Formula & Space group & Functional & Result & experimental value \\
\hline
C10H16ClN3O3 & P-1 & HSE & calculated band-gap energy 2.61 eV & - \\
Al9PdBa & No. 194 & r²SCAN & unscreened Drude plasma energy 4.11 eV; lowest of the three principal unscreened plasma energies 3.69 eV; energy of the lowest-lying plasmon 13.21 eV; plasmonic FOM (−Re ε/Im ε) at 633 nm 0.34; solar energy absorption of an opaque layer 31 %; light transmittance τ_v of a 10 nm layer 12 % & - \\
Mg2Ru2As & P4/mbm & r²SCAN & Drude plasma frequency 3.36 eV; Fermi-surface rms average of v_F 5.05 ×10⁵ m/s; bulk resistivity × electron mean free path 23.5 ×10⁻¹⁶ Ω m²; lowest Drude plasma frequency 2.53 eV; largest principal plasma frequency 4.60 eV; product of resistivity and electron mean free path along the most favourable axis 14.2 ×10⁻¹⁶ Ω m² & - \\
NiVB & No. 63 & r²SCAN & 3d-projected local density of states at the Fermi level per eV per vanadium atom 0.98; 3d-projected local density of states at the Fermi level per eV per nickel atom 0.68; 2p-projected local density of states at the Fermi level per eV per boron atom 0.062 & - \\
C2H2N6 & No. 14 & r2SCAN+rVV10 & mean atomic volume 9.3 Å³/atom & volume 9.93 Å³/atom (298 K, diffraction) \\
Zr4CuTe8 & No. 216 & r2SCAN+rVV10 & tellurium 5p occupation number per atom 4.5; centre of gravity of the occupied Te 5p states with respect to the Fermi energy -3.12 eV & - \\
ScNiSr3O6 & No. 15 & HSE & calculated band-gap energy 2.24 eV & - \\
VCo4NiS8 & No. 160 & r²SCAN & K/G 1.89; speed of sound (longitudinal) 6.65 km/s; transverse elastic wave velocity v_t 3.70 km/s; average speed of sound 4.12 km/s; characteristic Debye temperature Θ 498 K; minimum lattice contribution to the thermal conductivity 1.3 W/m·K & - \\